| Crystal | Space group | System | Functional | Result | experiment |
|---|---|---|---|---|---|
| orthorhombic chromium iridium oxide (CrIrO$_{4}$) | Cmmm, no. 65 | wavelength: 633, thickness: 10 | DFT-r2SCAN | b* value -16; chroma 18; flat-surface absorptance averaged over the solar spectrum 68 %; daylight transmittance at a film thickness of 10 nm 76 %; width of the photon-energy range with indefinite permittivity 0.00 eV; difference in reflectivity between polarization directions at a wavelength of 633 nm 10 points | - |
| orthorhombic Zn$_{4}$SeS$_{3}$ | Pmm2, no. 25 | temperature: 600, bands: hse06, carriers: holes, doping: 19 | r2SCAN's bands fitted to HSE06's (with spin-orbit coupling) | band gap used in the calculation (HSE06 with spin-orbit coupling) 2.97 eV | - |
| orthorhombic ZnGeAsP | I2$_{1}$2$_{1}$2$_{1}$, no. 24 | temperature: 600, bands: hse06, doping: 20 | Boltzmann transport at a constant relaxation time (r2SCAN's bands fitted to HSE06's, with spin-orbit coupling) | constant-relaxation-time thermoelectric power for 10²⁰ holes/cm³ at 600 K 198 uV/K; hole conductivity effective mass m*$_{c}$ (p = 10²⁰ cm⁻³, T = 600 K) 0.47 m_0; p-type Fermi surface complexity factor N$_{v}$*K* at 10²⁰ cm⁻³ and 600 K 3.2; p-type PF_max (600 K, τ = 10 fs) 33.9 μW/(cm K²); doping-optimized p-type power factor along the most favorable axis at 600 K for a 10 fs scattering time 35.1 μW/(cm K²); p-type PF_best/PF_worst at 600 K and the optimal doping for the best axis 1.1 | - |
| tetragonal iron germanide (Fe$_{4}$Ge) | I4/m, no. 87 | (2 3 1) slab | DFT-r2SCAN | vacuum work function 4.40 eV | - |
| half-Heusler LiGaSi | - | - | DFT-r2SCAN | formation energy per atom -0.24 eV/atom | - |
| tetragonal Ag$_{2}$MnGeS$_{4}$ | I-4, no. 82 | - | DFT-r2SCAN | formation energy per atom -0.52 eV/atom | - |
| tetragonal Ti$_{4}$ZnIn$_{3}$ intermetallic | P4/mmm, no. 123 | - | DFT-r2SCAN | rms Fermi velocity 4.27 10⁵ m/s; ħω_p,a 4.13 eV; plasma frequency along the b axis 4.13 eV; ħω_p,c 1.47 eV | - |
| Sr3Sc4O9 | R3 | - | DD-RSH-CAM with spin-orbit coupling | calculated DD-RSH-CAM minimum direct gap minus fundamental gap 0.06 eV | - |
| monoclinic Sr$_{2}$SiS$_{4}$ | P2$_{1}$, no. 4 | (1 0 -1) slab | r2SCAN+rVV10 | IP 4.73 eV | - |
| rhombohedral Sc$_{4}$AsS$_{3}$ | R-3m, no. 166 | - | DFT-r2SCAN | K$_{0}$ 100 GPa | - |
| orthorhombic magnesium tantalum nitride (Mg$_{2}$TaN$_{3}$) | Cmc2$_{1}$, no. 36 | temperature: 300, mass of: Ta, mass: 24.3 | Boltzmann equation in r2SCAN+rVV10, with Ta's mass set to 24.3 | Tr(κ$_{ph}$)/3 at T = 300 K from the phonon Boltzmann equation at the r2SCAN level, with one atomic species assigned a different mass 50.55 W m⁻¹ K⁻¹; r2SCAN Boltzmann-transport lattice thermal conductivity κ$_{l}$ along the best-conducting direction at 300 K after mass substitution on one element 58.90 W m⁻¹ K⁻¹; κ$_{lat}$ along the lowest-conductivity axis (T = 300 K, BTE, r²SCAN, mass of one atomic species changed) 44.27 W m⁻¹ K⁻¹; ratio of maximum to minimum directional lattice thermal conductivity at 300 K from the Boltzmann transport equation with r2SCAN and an altered atomic mass for one element 1.33; direction-averaged κ$_{L}$ at 300 K without isotope scattering (r2SCAN phonon BTE, modified atomic mass for one element) 53.90 W m⁻¹ K⁻¹; r²SCAN BTE mode-averaged phonon linewidth normalized by frequency at 300 K with mass substitution on one element 0.55 % | - |
| orthorhombic Bi$_{2}$O$_{2}$(TeO$_{3}$) | Aem2, no. 39 | - | r2SCAN+D4 | magnetization M 0.00 μ_B/atom | - |
| tetragonal FeCrTeO$_{6}$ | P-42$_{1}$m, no. 113 | temperature: 300 | Boltzmann equation in r2SCAN | mean fractional phonon linewidth at T = 300 K from r²SCAN Boltzmann transport calculations 1.00 %; coherence fraction κ$_{C}$/(κ$_{P}$ + κ$_{C}$) at 300 K from r2SCAN BTE calculations 1.92 % | - |
| trigonal LaGeSbO$_{6}$ | P312, no. 149 | - | DFT-r2SCAN | ρ 5.97 g cm⁻³; formation energy ΔE$_{cp}$ relative to the most competing phases -37 meV/atom; cohesive energy (E$_{coh}$) 5.41 eV/atom | - |
| rhombohedral barium scandium oxide (Ba$_{3}$Sc$_{4}$O$_{9}$) | R-3m, no. 166 | - | DFT-r2SCAN | ρ 5.30 g cm⁻³; formation energy ΔE$_{cp}$ relative to the most competing phases -14 meV/atom; cohesive energy (E$_{coh}$) 6.51 eV/atom | - |
| rhombohedral TlSbO$_{3}$ | R-3, no. 148 | - | G₀W₀@r2SCAN | calculated E$_{g}$,dir − E$_{g}$ (G0W0, no excitonic effects) 0.29 eV | - |
| rhombohedral TmSc(BO$_{3}$)$_{2}$ | R-3, no. 148 | - | DFT-HSE06 | ρ 5.16 g cm⁻³; formation energy ΔE$_{cp}$ relative to the most competing phases 14 meV/atom | - |
| LiNd2S3 | C2/m | - | DFT-r2SCAN | formation energy per atom -2.13 eV/atom | - |
| CaCu5-type LaNi5 | P6/mmm | (21-31) surface | DFT-r2SCAN | vacuum work function 3.74 eV | LaNi5 (phase not stated): work function 3.47 eV (1200 to 1450 K, thermionic, at maximum emission current, thermionic emission) |
| ScPtGe | Pnma | - | DFT-r2SCAN | width of the photon-energy range with indefinite permittivity 0.00 eV; chroma 2; L* 71; redness (a*) 2; b* value -1; minimum plasma frequency over polarization directions 3.42 eV | - |
| orthoferrite SmFeO3 | Pnma | - | r2SCAN+U | formation energy per atom -2.84 eV/atom | formation enthalpy -1355 kJ/mol (298.15 K, solid-state electrochemical cells and DSC) |
| orthorhombic GaSbO$_{3}$ | Pcca, no. 54 | - | DFT-HSE06 | magnetization M 0.00 μ_B/atom | - |
| L10 PdAu | - | (2 0 1) slab | DFT-r2SCAN | vacuum work function 5.17 eV | - |
| hafnon (HfSiO$_{4}$) | - | - | G₀W₀@r2SCAN (with r2SCAN's spin-orbit coupling added) | calculated smallest direct gap from G0W0 with spin-orbit coupling 8.61 eV; calculated G0W0+SOC direct–fundamental gap difference 0.37 eV | - |